Task: estimate the PBEsol result for NaSn2As2 (R-3m) (at 1 GPa).
Answer: lattice constant a 3.981 Å, lattice constant c 27.13 Å, density 5.488 g/cm³, mean distance to the nearest neighbour 2.747 Å, shortest distance from Na to its first shell of neighbours 3.033 Å and longest distance from Na to its first shell of neighbours 3.033 Å
In experiments on NaSn2As2 (trigonal layered, SnAs bilayers, R-3m) at ambient pressure, a = 4.004, c = 27.594 Å (hexagonal setting, powder XRD).

Q: What does PBE+U give for La2FeO4 (Cmce)?
A: The volume is 14.5 Å³ per atom.

Task: estimate the r2SCAN result for AcH2 (Fm-3m) (uniaxial strain ε = -0.75% along [111]).
Answer: volume 17.2 Å³ per atom

Task: estimate the PBE result for Mn4Sc3LuSi4 (Pm).
Answer: lattice constant a 6.659 Å, lattice constant b 3.860 Å, lattice constant c 7.596 Å and β of the conventional cell 90.40 °

Task: estimate the r²SCAN0 result for Zn2RbAsS (I-4m2).
Answer: theoretical smallest direct gap 1.765 eV

Task: estimate the r2SCAN result for ZnCdSeTe (P3m1) (remark: doubtful: it includes the strain energy of another functional's geometry).
Answer: energy of formation -0.59 eV per atom

Q: What does r2SCAN give for anti-Ruddlesden-Popper Ca4Sb2O?
A: The volume is 25.7 Å³ per atom.
Measurements on it find a volume of 25.53 Å³/atom (diffraction).

Q: What does HSE06@PBE give for NbTaO5 (Pm) ((010) in-plane biaxial strain of +1%)?
A: The theoretical smallest direct gap is 4.472 eV.

Task: estimate the PBE result for ordered Sn0.25Si0.75O2 (P2/m).
Answer: transverse speed of sound in a polycrystal 5.494 km/s and elastic Debye temperature 869.4 K

Q: What does PBE+D3(BJ) give for In4TeSe2S (P3m1) (ordering with P3m1 symmetry, 12% of pairs unlike)?
A: The volume is 30.0 Å³ per atom.

Q: What does HSE06 give for a sheet of Sn3SSe5 (remark: doubtful)?
A: The electron affinity is 5.19 eV.

Q: What does PBE give for RuMnTm3 (P63/m)?
A: The volume is 24.2 Å³ per atom.

Task: estimate the PBE result for Cu2AgSb2 (P-3m1) (at 2 gigapascals).
Answer: lattice constant a 3.182 Å, lattice constant c 22.03 Å, density 8.229 g/cm³, mean distance to the nearest neighbour 2.731 Å and mean distance from the Cu site to its 12 nearest neighbours 2.975 Å

Q: What does PBEsol give for Nb2AsP (Imm2)?
A: The lattice constant a is 3.355 Å, the lattice constant b is 3.403 Å, the lattice constant c is 11.45 Å, the density is 7.415 g/cm³, the mean distance to the nearest neighbour is 2.541 Å and the shortest distance from P to its first shell of neighbours is 2.515 Å.

Q: What does PBEsol give for Co2PdPtCu4 (P4mm)?
A: The density of states within about 0.2 eV of the Fermi level is 0.759 states/eV per atom, the spin polarisation near the Fermi level is -50.58 % and the largest spin moment on one atom is 1.821 μB.

Q: What does SevenNet-0 (machine-learned potential) give for LuPrSn6 (P4/mmm)?
A: The bulk modulus is 55 GPa.

Q: What does PBE give for ordered AlAs0.25Sb0.75 (Amm2) (remark: doubtful: it includes the strain energy of another functional's geometry)?
A: The energy of formation is -0.22 eV per atom.

Q: What does rVV10 give for TaSiC2 (R3m) ([1-100] axis strained by -2.4%, remaining dimensions unchanged)?
A: The density of states within about 0.2 eV of the Fermi level is 0.398 states/eV per atom and the mean Fermi velocity is 3.576 10⁵ m/s.

Task: estimate the PET-MAD-S 1.6 (machine-learned potential) result for LiAg2Pb (Fm-3m).
Answer: energy of formation -0.09 eV per atom

Q: What does r2SCAN give for PdAs2 (Pa-3)?
A: The volume is 18.3 Å³ per atom.
When it is measured, the volume is 17.81 Å³/atom (diffraction).

Task: estimate the HSE03 result for Sn2RbAsBr2 (P-6m2) (at the lattice parameters of RbPb2AsBr2) (remark: doubtful: the step to a band edge, which was taken from another method's bands, may not hold here).
Answer: theoretical band gap 0.00 eV

Task: estimate the LDA result for Sn2InNi (P-6m2) (at the lattice parameters of AuInSn2).
Answer: theoretical band gap 0.00 eV

Task: estimate the PET-OMat-S+D3(BJ) (machine-learned potential) result for In3P2As (Imm2) (remark: without LO-TO splitting).
Answer: top optical phonon 324 cm⁻¹

Task: estimate the PBE result for W4SSe7 (P3m1).
Answer: theoretical smallest direct gap 1.098 eV